First-principles data

crystal; symmetry; case; functional; remark; result; lab value
TaVS4; #12; -; vdW-DF2; -; "DOS near EF (about ±0.4 eV) 0.450 states/eV per atom; spin polarization near EF -29.65 %; largest atomic spin magnetic moment 1.111 μ_B"; -
CrN; #139; -; MVS; -; "DOS near EF (about ±0.4 eV) 0.211 states/eV per atom; largest atomic spin magnetic moment 2.678 μ_B"; CrN (orthorhombic, Pnma): ordered moment = 2.4 μB (for Cr)
Sc6CoNi; #65; -; r2SCAN meta-GGA; -; "DOS near EF (about ±0.4 eV) 0.818 states/eV per atom; spin polarization near EF 34.78 %; largest atomic spin magnetic moment 1.288 μ_B"; -
RuW3Ni2Ag2Al8; #69; -; HSE06 hybrid DFT; -; "DOS near EF (about ±0.4 eV) 0.323 states/eV per atom; polycrystalline shear modulus in the Voigt-Reuss-Hill approximation 72.59 GPa; Hill-averaged Young's modulus 189.4 GPa; Poisson's ratio from the Hill-averaged bulk and shear moduli 0.304; polycrystalline longitudinal sound velocity 5.453 km s⁻¹; transverse wave speed cT in a polycrystalline solid 2.892 km s⁻¹"; -
Sn3As2Se6; #147; -; GGA-PBEsol; -; DOS near EF (about ±0.4 eV) 0.182 states/eV per atom; -
Ti5W3CN3; #44; -; MGGAC; -; DOS near EF (about ±0.4 eV) 0.581 states/eV per atom; -
InYSe2; #67; on the lattice of InYS2; HSE06 hybrid DFT; -; DOS near EF (about ±0.4 eV) 0.141 states/eV per atom; -
Pd6CuAuIn2; #2; -; r2SCAN meta-GGA; -; DOS near EF (about ±0.4 eV) 0.375 states/eV per atom; -
Co3B; #121; -; SOGGA; -; "DOS near EF (about ±0.4 eV) 1.087 states/eV per atom; spin polarization near EF -49.35 %; largest atomic spin magnetic moment 1.278 μ_B"; Co3B (Pnma): ordered moment = 1.116 μB (for Co, saturation magnetization)
ordered W1.5Mo0.5CuAl5; #123; -0.5% biaxial strain in the (001) plane; TM; doubtful: the average over energy may be far from the value at the Fermi level itself, and can even change the other way; DOS near EF (about ±0.4 eV) 0.157 states/eV per atom; -
ordered Hf0.25Zr1.75BN; #8; -; HSE06 hybrid DFT; -; DOS near EF (about ±0.4 eV) 0.234 states/eV per atom; -
NpGe3; #123; -; DFT-LDA; -; "DOS near EF (about ±0.4 eV) 1.388 states/eV per atom; largest atomic spin magnetic moment 2.918 μ_B"; -
Ti8Si2C3N; Cm; +1.5% shear strain between [001] and [010]; r2SCAN+rVV10; -; "DOS near EF (about ±0.4 eV) 0.436 states/eV per atom; elastic strain energy 1.359 meV per atom; shearing stress 2.335 GPa"; -
CuS; #14; on the lattice of AuS; r2SCAN meta-GGA; -; DOS near EF (about ±0.4 eV) 0.515 states/eV per atom; -
TiMoCo6; #123; P4/mmm order with 33% unlike pairs; r2SCAN meta-GGA; -; "DOS near EF (about ±0.4 eV) 0.846 states/eV per atom; total-energy difference E − E(ordered Fm-3m) -0.082 meV per atom"; -
VW3Se5Te3; #156; -; r2SCAN+rVV10; -; "DOS near EF (about ±0.4 eV) 0.434 states/eV per atom; spin polarization near EF 24.91 %; largest atomic spin magnetic moment 1.450 μ_B"; -